According to HSE06@PBE, Li2HfN2 [P-3m1] has a calculated Eg of 3.04 eV.

According to GGA-PBE, a nanosheet of Sn4N4Cl3Br has a calculated Eg of 1.60 eV.

According to revPBE, cubic CsPbBr3 [Pm-3m] (+2.4% uniaxial strain along [110]) has a calculated Eg of 1.83 eV.

According to GGA-PBE, NaLiPb2Cl6 [P4/mmm] (at 3 GPa) has a calculated Eg of 0.99 eV.

According to GGA-PBEsol, rock-salt EuS [Fm-3m] (uniaxially strained by +0.8% along [111]) has a calculated Eg of 0.00 eV. In experiments on unstrained EuS (Fm-3m), the band gap is 1.65 eV (bulk).

According to GGA-PBE, ordered Sc0.5Al0.5N [Cm] (+3% [001] uniaxial strain, lateral dimensions fixed) has a calculated Eg of 3.12 eV.

According to GGA-PBE, Ta8C3N5 [Pmmm] (ordered Pmmm structure with 54% unlike-atom pairs) has a calculated Eg of 0.00 eV.

According to GGA-PBE, MgSn2O5 [Cmcm] (uniaxially strained by -1% along [010]) has a calculated Eg of 1.99 eV.

According to r²SCAN, monoclinic LaTaO4 has a calculated Eg of 3.94 eV.

At the DFT-LDA level, rutile HfO2 [P42/mnm] (+3.6% biaxial strain parallel to (001), zero out-of-plane strain) shows a calculated Eg of 3.64 eV. In experiments on unstrained HfO2 (monoclinic, P21/c), the band gap is 5.7 eV.

According to GW (G0W0 from LDA), ordered Mg0.5Zn0.5O [P3m1] (-1.5% [1-100] uniaxial strain, lateral dimensions fixed) has a calculated Eg of 3.67 eV. In experiments on Mg0.5Zn0.5O (alloy), the band gap is 4.5 eV (film, metastable solid solution).

According to HSE06@PBE, inverse spinel MgGa2O4 [Imma] has a calculated Eg of 4.09 eV.

According to HSE06@PBE, Al2CS [R3m] ((0001)-plane biaxial strain: -2.4%) has a calculated Eg of 1.62 eV.

According to HSE, SnO [Pmn21] has a calculated Eg of 2.18 eV. When SnO (P4/nmm) is measured, the band gap is 0.7 eV.

According to AM05, Mo3CrN4 [C2/m] has a calculated Eg of 0.00 eV.

At the rSCAN level, YGa2 [P6/mmm] shows a calculated Eg of 0.00 eV. In experiments on YGa2 (P6/mmm), the band gap is 0 eV (C32, a metal, no gap).

According to vdW-DF2, fluorite-type CoSi2 ((001)-plane biaxial strain: +0.8%) has a calculated Eg of 0.00 eV.

At the revPBE level, ZnTlGaO4 [R3m] (pressurized to 4.5 GPa) shows a calculated Eg of 0.60 eV.

At the rVV10 level, Pt2Cu3 [P63/mmc] shows a calculated Eg of 0.00 eV.

At the DFT-LDA level, NiAs-type MoN [P63/mmc] (uniaxially strained by -2% along [1-100]) shows a calculated Eg of 0.00 eV. Measurements on unstrained MoN (hexagonal, ordered, P63mc) find a band gap of 0 eV (a metal, no gap).

At the mBJ level, CaCNSb [R3m] (in the unit cell of CaCNAs) (remark: doubtful) shows a calculated Eg of 0.00 eV.

At the HSE level, ZrTi3O8 [C222] shows a calculated Eg of 3.79 eV.

According to GGA-PBEsol, NbZrTiO6 [P3m1] has a calculated Eg of 0.00 eV.

According to r²SCAN, FeBiI [Pmn21] has a calculated Eg of 0.00 eV.

According to GGA-PBEsol, ScYAl2O6 [P-3m1] has a calculated Eg of 3.86 eV.

According to HSE06@PBE, ordered In0.5Ga0.5N [P3m1] (ordered P3m1 structure with 25% unlike-atom pairs) has a calculated Eg of 1.35 eV. Experimentally, In0.5Ga0.5N (alloy, wurtzite, P63mc) has a band gap of 1.75 eV (film, 295 K, optical absorption).

According to HSEsol, WMoSTe3 [P3m1] (uniaxially strained by -1% along [11-20]) has a calculated Eg of 0.86 eV.

According to rVV10, In6AlP5As2 [R3m] has a calculated Eg of 0.00 eV.

At the TPSS level, In3Na5O4 [Pmm2] shows a calculated Eg of 0.00 eV.

According to GGA-PBE, Na3ScF2Cl4 [I4/mmm] (in the unit cell of Na3ScF2Br4) has a calculated Eg of 3.94 eV.

At the HSE level, ordered HgS0.75Te0.25 [P3m1] shows a calculated Eg of 0.00 eV.

At the HSE03 level, K5NaS3 [P-62m] shows a calculated Eg of 2.08 eV.